Li₆CdCl₈ (#225) was studied in MACE-MPA-0 (machine-learned potential), where its bulk modulus equals 32 GPa. Ti₂WGe₆ (#21) (biaxially strained by -3% in the (001) plane) was studied in r2SCAN, where its lattice constant a equals 4.744 Å, its lattice constant b equals 8.224 Å, its lattice constant c equals 6.769 Å, its density equals 8.996 g/cm³, its mean distance to the nearest neighbour equals 2.631 Å and its shortest distance from W to its first shell of neighbours equals 2.653 Å. Within mBJ, α-AlF₃ (#167) (at 8 GPa) is found to have a mean electron mass of 0.62 m_e. Within GFN1-xTB (tight binding), WSSe (#187) (biaxially strained by -1.6% in the (0001) plane) is found to have an energy relative to the unstrained cell of 6.540 meV/atom and a mean in-plane stress, positive in tension of -3.757 GPa. Within PET-OMat-S (machine-learned potential), MnFeNi₄Pd₂ (#115) is found to have a shear modulus (Hill average) of 76.23 GPa, a Young's modulus (Hill average) of 197.8 GPa, an elastic constant C11 of 219.2 GPa, an elastic constant C12 of 137.7 GPa, an elastic constant C13 of 129.3 GPa and an elastic constant C33 of 231.0 GPa. Within PBEsol, BaSrNb2O6 (P4/mmm) is found to have a density of states within about 0.2 eV of the Fermi level of 0.260 states/eV per atom. In3GaAlSb5 (Cm) was studied in PET-MAD-S 1.6+D3(BJ) (machine-learned potential), where its energy of formation equals -0.20 eV/atom. Within LDA, Pb₂ZrGeN₄ (#8) is found to have a volume of 15.6 Å³/atom. Si₄C₃ (#166) was studied in PBEsol, where its density of states within about 0.2 eV of the Fermi level equals 0.207 states/eV per atom. ordered W₀.₂₅Mo₀.₇₅Se₁.₂₅Te₀.₇₅ (#156) (at 4 GPa) was studied in HSE06@PBE, where its calculated band gap equals 0.72 eV. ordered Hf₀.₂₅Ti₀.₇₅O₂ (#8) (at 5 GPa) was studied in PBE, where its hole mass (harmonic mean over directions) equals 1.379 m_e. Within PBEsol, BiO₂ (#136) (relaxed from the rutile structure) is found to have a density of states within about 0.4 eV of the Fermi level of 0.364 states/eV per atom and an energy relative to the fluorite structure of -50.47 meV/atom. In the lab, AlPO4 (P3221) shows a volume of 12.88 Å³/atom (298 K, diffraction). Within r2SCAN, AlPO₄ (#82) is found to have a volume of 15.4 Å³/atom. Within PET-OMat-S (machine-learned potential), ordered SnSe₀.₂Te₀.₈ (#12) is found to have a lowest optical phonon at the zone centre (negative if imaginary) of -34.60 cm⁻¹. Within TPSS, ZrMoO₅ (#31) (remark: doubtful: it includes the strain energy of another functional's geometry) is found to have an energy of formation of -2.46 eV/atom. Within PET-OMat-S (machine-learned potential), ordered HgS₀.₂Te₀.₈ (#139) is found to have a lowest optical phonon at the zone centre (negative if imaginary) of -55.16 cm⁻¹. ordered ZnSe₀.₅Te₀.₅ (#160) (under uniaxial strain of -2% in the [0001] direction) was studied in PBEsol, where its energy relative to the unstrained cell equals 2.886 meV/atom and its uniaxial stress, positive in tension equals -1.758 GPa. When ZrO2 (P42/nmc) is measured, the volume is 11.16 Å³/atom (diffraction). tetragonal ZrO₂ was studied in PBE+U, where its volume equals 11.6 Å³/atom. Measurements on BaSnO3 (Pm-3m) find a volume of 13.87 Å³/atom (diffraction). perovskite BaSnO₃ was studied in r2SCAN, where its volume equals 14.1 Å³/atom. Within r2SCAN, ordered Ta₀.₅Nb₀.₅Co₃ (#123) is found to have a density of states within about 0.2 eV of the Fermi level of 0.724 states/eV per atom. Within PBE, Cu₆InSn (#123) (biaxially strained by +0.5% in the (001) plane) is found to have a calculated band gap of 0.00 eV. In experiments on Si0.5Ge0.5 (alloy, amorphous), the optical gap is 1.43 eV (film, hydrogenated a-Si,Ge:H, about 50 at.% Ge, magnetron sputtered, Tauc plot). 2H-Si₀.₅Ge₀.₅ was studied in revPBE, where its calculated band gap equals 0.51 eV. ScInO₃ (#161) (at 3 GPa) was studied in PBEsol, where its volume equals 12.0 Å³/atom. Within r2SCAN, IrCoSi₂ (#31) is found to have a density of states within about 0.2 eV of the Fermi level of 0.370 states/eV per atom. B₄SbP₃ (#215) (biaxially strained by +3% in the (110) plane) was studied in PBE, where its volume equals 13.9 Å³/atom. Experimentally, Ba2BiTaO6 (R-3) has a band gap of 3.2 eV (film, 40 nm, optical absorption). Within PBE, Ba₂BiTaO₆ (#148) (ε_biax = +2.4% in the (101̄0) plane, all other strains zero) (remark: doubtful: the cells may differ in a second way, such as a distortion that only some of them made, so their differences needn't come from the stated change) is found to have a calculated smallest direct gap of 2.552 eV. Measurements on unstrained PbTiO3 (tetragonal perovskite, P4mm) find a highest zone-centre phonon of 626.8 cm⁻¹ (ceramic, 300 K, unpolarised Raman). Within PET-OMat-S (machine-learned potential), tetragonal PbTiO₃ (under uniaxial strain of +1.6% in the [001] direction) (remark: without LO-TO splitting) is found to have a top optical phonon of 760 cm-1. Within Stillinger-Weber (force field), ordered Hg₀.₅Zn₀.₅S₀.₇₅Se₀.₂₅ (#156) is found to have a shear modulus (Hill average) of 26.68 GPa, a Young's modulus (Hill average) of 71.75 GPa, an elastic constant C11 of 112.3 GPa, an elastic constant C12 of 59.15 GPa, an elastic constant C13 of 56.79 GPa and an elastic constant C33 of 124.6 GPa. ordered W₀.₅Mo₀.₅ (#40) (ε_biax = +1.6% in the (010) plane, all other strains zero) was studied in MACE-MPA-0 (machine-learned potential), where its energy relative to the unstrained cell equals 13.14 meV/atom and its mean in-plane stress, positive in tension equals 7.744 GPa. Within PBE0, ordered CuScS₁.₅Se₀.₅ (#5) (under uniaxial strain of -3% in the [100] direction) is found to have a calculated band gap of 2.85 eV. Within RPBE, PbTaGe₂ (#25) is found to have a volume of 27.0 Å³/atom. In experiments on unstrained PbZrO3 (Amm2), the volume is 14.36 Å³/atom (diffraction). Within PET-OMat-S (machine-learned potential), PbZrO3 (Amm2) (+1% uniaxial strain along [010]) is found to have a volume of 15.0 Å³/atom.